First-principles data

PBE gives Ti4CN3 in R-3m a volume of 9.7 Å³/atom. PET-MAD-S 1.6 (machine-learned potential) predicts that InAl2BAs4 in P3m1 has a volume of 21.9 Å³/atom. PET-OMat-S (machine-learned potential) gives Sn3N4 in P31c a G_H of 46.02 GPa, a Hill Young's modulus E_H of 120.6 GPa, an elastic stiffness coefficient c11 of 155.5 GPa, an elastic stiffness coefficient c12 of 62.32 GPa, an elastic stiffness coefficient c13 of 83.76 GPa and an elastic stiffness coefficient c33 of 200.6 GPa. Experimentally, Sn3N4 (γ, spinel, Fd-3m) has a shear modulus of 64 GPa (nanoindentation). PBE gives HgZn3S3Se in P3m1 a m_h* (harmonic average over directions) of 0.303 m_0, a G_H of 25.40 GPa, a Hill Young's modulus E_H of 66.73 GPa, an elastic stiffness coefficient c11 of 92.17 GPa and an elastic stiffness coefficient c12 of 44.15 GPa. PBE predicts that C11b MoSi2 has a ρ of 6.196 g cm⁻³, an average nearest-neighbor distance of 2.605 Å, a lattice constant a of 3.218 Å, a unit cell dimension c of 7.875 Å and a mean distance d_avg of the 10 nearest atoms from the Mo site of 2.624 Å. When it is measured, the density is 6.24 g/cm³ (tetragonal, X-ray density) and a = 3.2, c = 7.88 Å (tetragonal). r2SCAN gives CuSbTe2 in R3m a lattice constant a of 4.335 Å, a unit cell dimension c of 23.34 Å, a ρ of 5.777 g cm⁻³ and an average nearest-neighbor distance of 2.675 Å. PET-MAD-S 1.6 (machine-learned potential) gives MgSiN2 in P3m1 a G_H of 97.67 GPa, a Hill Young's modulus E_H of 242.3 GPa, an elastic stiffness coefficient c11 of 305.8 GPa, an elastic stiffness coefficient c12 of 99.24 GPa, an elastic stiffness coefficient c13 of 55.38 GPa and an elastic stiffness coefficient c33 of 369.0 GPa. As measured, MgSiN2 (Pna21) has a shear modulus of 113 GPa (powder) and a Young's modulus of 281 GPa (powder). PBEsol+D3(BJ) predicts that CdCl2-type MgCl2 (+2% biaxial strain parallel to (0001)) has a volume of 21.4 Å³/atom. As measured, unstrained MgCl2 (R-3m) has a volume of 21.88 Å³/atom (diffraction).